Computed values

We ran Boltzmann equation in r2SCAN+rVV10 on PtAsP (P2_13) and found that its off-diagonal share of the lattice thermal conductivity at 300 K from r2SCAN Boltzmann transport is 0.00 %, its ratio of maximum to minimum directional lattice thermal conductivity at 300 K from the Boltzmann transport equation with the r2SCAN functional is 1.00, its r2SCAN BTE phonon thermal conductivity κph in the direction of poorest heat conduction at 300 K is 49.42 W m-1 K-1, its r2SCAN BTE mode-averaged phonon linewidth normalized by frequency at 300 K is 0.20 % and its average κ_lat (r2SCAN+vdW, 300 K) is 49.42 W m-1 K-1. We ran Boltzmann equation in r2SCAN on HfSi2O6 (C2/c) and found that its off-diagonal share of the lattice thermal conductivity at 300 K from r2SCAN Boltzmann transport is 2.81 %, its ratio of the largest to the smallest principal lattice thermal conductivity at 300 K calculated with r2SCAN is 1.6, its lowest directional κL at 300 K (r2SCAN) is 8.45 W m-1 K-1, its mean relative phonon linewidth at 300 K (r2SCAN) is 1.1 % and its Tr(κL)/3 at 300 K from DFT (r2SCAN) and the Boltzmann transport equation is 10.44 W m-1 K-1. When Ba2OTe (P4/nmm) is calculated with Boltzmann equation in r2SCAN, the off-diagonal share of the lattice thermal conductivity at 300 K from r2SCAN Boltzmann transport is 5.25 %, the ratio of maximum to minimum directional lattice thermal conductivity at 300 K from the Boltzmann transport equation with the r2SCAN functional is 2.27, the lowest directional κL at 300 K (r2SCAN) is 1.39 W m-1 K-1, the r2SCAN BTE mode-averaged phonon linewidth normalized by frequency at 300 K is 3.16 % and the Tr(κL)/3 at 300 K from DFT (r2SCAN) and the Boltzmann transport equation is 2.55 W m-1 K-1. We ran Boltzmann equation in r2SCAN on Ag2W2O7 (P-1) and found that its off-diagonal share of the lattice thermal conductivity at 300 K from r2SCAN Boltzmann transport is 28.22 %, its ratio of maximum to minimum directional lattice thermal conductivity at 300 K from the Boltzmann transport equation with the r2SCAN functional is 1.74, its r2SCAN BTE phonon thermal conductivity κph in the direction of poorest heat conduction at 300 K is 0.86 W m-1 K-1, its mean relative phonon linewidth at 300 K (r2SCAN) is 4.7 % and its mean phonon thermal conductivity at 300 K calculated with the r2SCAN functional is 1.15 W m-1 K-1. Experimentally, WSe2 (P63/mmc) has a thermal conductivity of 40 W/(m K) (in the basal plane, 295 K, time-domain thermoreflectance). We ran Boltzmann equation in r2SCAN+rVV10 on WSe2 (R3m) (remark: relaxed again to a volume 9% larger than its try's) and found that its off-diagonal share of the lattice thermal conductivity at 300 K from r2SCAN Boltzmann transport is 0.06 %, its ratio of maximum to minimum directional lattice thermal conductivity at 300 K from the Boltzmann transport equation with the r2SCAN functional is 24.95, its r2SCAN BTE phonon thermal conductivity κph in the direction of poorest heat conduction at 300 K is 2.24 W m-1 K-1, its r2SCAN BTE mode-averaged phonon linewidth normalized by frequency at 300 K is 0.21 % and its Tr(κL)/3 at 300 K from DFT (r2SCAN) and the Boltzmann transport equation is 38.05 W m-1 K-1. When YInTe2 (R-3m) is calculated with Boltzmann equation in r2SCAN+rVV10, the off-diagonal share of the lattice thermal conductivity at 300 K from r2SCAN Boltzmann transport is 5.73 % and the r2SCAN BTE mode-averaged phonon linewidth normalized by frequency at 300 K is 3.23 %. Experiment gives SnS2 (P-3m1) a thermal conductivity of 3.45 W/(m K) (nanostructure, 16 nm, in the basal plane, 295 K, microfabricated thermoelectric measurement platform). We ran Boltzmann equation in r2SCAN+rVV10 on berndtite (SnS2) (P-3m1) and found that its off-diagonal share of the lattice thermal conductivity at 300 K from r2SCAN Boltzmann transport is 0.75 %, its maximum-to-minimum directional phonon thermal conductivity ratio at 300 K from vdW-corrected r²SCAN is 6.92, its r2SCAN BTE phonon thermal conductivity κph in the direction of poorest heat conduction at 300 K is 2.34 W m-1 K-1, its average frequency-normalised phonon broadening at 300 K from r2SCAN including dispersion interactions is 1.9 % and its Tr(κL)/3 at 300 K from DFT (r2SCAN) and the Boltzmann transport equation is 11.57 W m-1 K-1. We ran Boltzmann equation in r2SCAN on HgBeSe2 (I-42d) and found that its off-diagonal share of the lattice thermal conductivity at 300 K from r2SCAN Boltzmann transport is 8.29 %, its ratio of maximum to minimum directional lattice thermal conductivity at 300 K from the Boltzmann transport equation with the r2SCAN functional is 1.13, its r2SCAN BTE phonon thermal conductivity κph in the direction of poorest heat conduction at 300 K is 1.40 W m-1 K-1, its r2SCAN BTE mode-averaged phonon linewidth normalized by frequency at 300 K is 3.19 %, its Tr(κL)/3 at 300 K from DFT (r2SCAN) and the Boltzmann transport equation is 1.51 W m-1 K-1 and its mean phonon thermal conductivity κph at 300 K and 20 nm grain size calculated with the r2SCAN functional is 0.654 W m-1 K-1. We ran Boltzmann equation in r2SCAN+rVV10 on InSe3 (P1) (remark: relaxed again to a b axis 6% shorter than its try's) and found that its off-diagonal share of the lattice thermal conductivity at 300 K from r2SCAN Boltzmann transport is 5.27 % and its mean relative phonon linewidth at 300 K (r2SCAN) is 2.2 %. We ran Boltzmann equation in r2SCAN on La3ScO6 (R-3) and found that its off-diagonal share of the lattice thermal conductivity at 300 K from r2SCAN Boltzmann transport is 7.85 %, its ratio of maximum to minimum directional lattice thermal conductivity at 300 K from the Boltzmann transport equation with the r2SCAN functional is 1.14, its r2SCAN BTE phonon thermal conductivity κph in the direction of poorest heat conduction at 300 K is 4.91 W m-1 K-1, its r2SCAN BTE mode-averaged phonon linewidth normalized by frequency at 300 K is 2.72 % and its mean phonon thermal conductivity at 300 K calculated with the r2SCAN functional is 5.35 W m-1 K-1. We ran Boltzmann equation in r2SCAN+rVV10 on ThTe3 (P2_1/m) (remark: relaxed again to a volume 8% larger than its try's) and found that its off-diagonal share of the lattice thermal conductivity at 300 K from r2SCAN Boltzmann transport is 2.43 %, its ratio of maximum to minimum directional lattice thermal conductivity at 300 K from the Boltzmann transport equation with the r2SCAN functional is 5.41, its lattice thermal conductivity along the least conductive direction at 300 K (dispersion-corrected r2SCAN) is 0.523 W m-1 K-1, its average frequency-normalised phonon broadening at 300 K from r2SCAN including dispersion interactions is 1.7 % and its Tr(κL)/3 at 300 K from DFT (r2SCAN) and the Boltzmann transport equation is 1.85 W m-1 K-1. Measurements on Mg2Si (Fm-3m) find a thermal conductivity of 8 W/(m K) (300 K, lattice part, approximate). We ran Boltzmann equation in r2SCAN on antifluorite Mg2Si and found that its off-diagonal share of the lattice thermal conductivity at 300 K from r2SCAN Boltzmann transport is 1.00 %, its ratio of maximum to minimum directional lattice thermal conductivity at 300 K from the Boltzmann transport equation with the r2SCAN functional is 1.00, its r2SCAN BTE phonon thermal conductivity κph in the direction of poorest heat conduction at 300 K is 12.44 W m-1 K-1, its r2SCAN BTE mode-averaged phonon linewidth normalized by frequency at 300 K is 1.40 % and its mean phonon thermal conductivity at 300 K calculated with the r2SCAN functional is 12.4 W m-1 K-1. We ran Boltzmann equation in r2SCAN+rVV10 on BaCaMgP2 (Cmc2_1) and found that its off-diagonal share of the lattice thermal conductivity at 300 K from r2SCAN Boltzmann transport is 4.11 %, its ratio of maximum to minimum directional lattice thermal conductivity at 300 K from the Boltzmann transport equation with the r2SCAN functional is 1.78, its r2SCAN BTE phonon thermal conductivity κph in the direction of poorest heat conduction at 300 K is 2.15 W m-1 K-1, its r2SCAN BTE mode-averaged phonon linewidth normalized by frequency at 300 K is 1.57 % and its average κ_lat (r2SCAN+vdW, 300 K) is 2.89 W m-1 K-1. When Sn(SeO4)2 (C2/c) is calculated with Boltzmann equation in r2SCAN+rVV10, the off-diagonal share of the lattice thermal conductivity at 300 K from r2SCAN Boltzmann transport is 10.04 %, the ratio of maximum to minimum directional lattice thermal conductivity at 300 K from the Boltzmann transport equation with the r2SCAN functional is 4.11, the r2SCAN BTE phonon thermal conductivity κph in the direction of poorest heat conduction at 300 K is 0.88 W m-1 K-1, the r2SCAN BTE mode-averaged phonon linewidth normalized by frequency at 300 K is 2.43 % and the average κ_lat (r2SCAN+vdW, 300 K) is 1.89 W m-1 K-1. When GeSi7 (P-43m) is calculated with Boltzmann equation in r2SCAN, the off-diagonal share of the lattice thermal conductivity at 300 K from r2SCAN Boltzmann transport is 0.37 %, the ratio of maximum to minimum directional lattice thermal conductivity at 300 K from the Boltzmann transport equation with the r2SCAN functional is 1.00, the r2SCAN BTE phonon thermal conductivity κph in the direction of poorest heat conduction at 300 K is 68.61 W m-1 K-1, the r2SCAN BTE mode-averaged phonon linewidth normalized by frequency at 300 K is 0.30 % and the mean phonon thermal conductivity at 300 K calculated with the r2SCAN functional is 68.61 W m-1 K-1. When La2Zr2O7 (Fd-3m) is measured, the thermal conductivity is 1.56 W/(m K) (pyrochlore). We ran Boltzmann equation in r2SCAN on La2Zr2O7 pyrochlore and found that its off-diagonal share of the lattice thermal conductivity at 300 K from r2SCAN Boltzmann transport is 23.90 %, its ratio of maximum to minimum directional lattice thermal conductivity at 300 K from the Boltzmann transport equation with the r2SCAN functional is 1.00, its r2SCAN BTE phonon thermal conductivity κph in the direction of poorest heat conduction at 300 K is 2.34 W m-1 K-1, its r2SCAN BTE mode-averaged phonon linewidth normalized by frequency at 300 K is 4.55 % and its mean phonon thermal conductivity at 300 K calculated with the r2SCAN functional is 2.34 W m-1 K-1.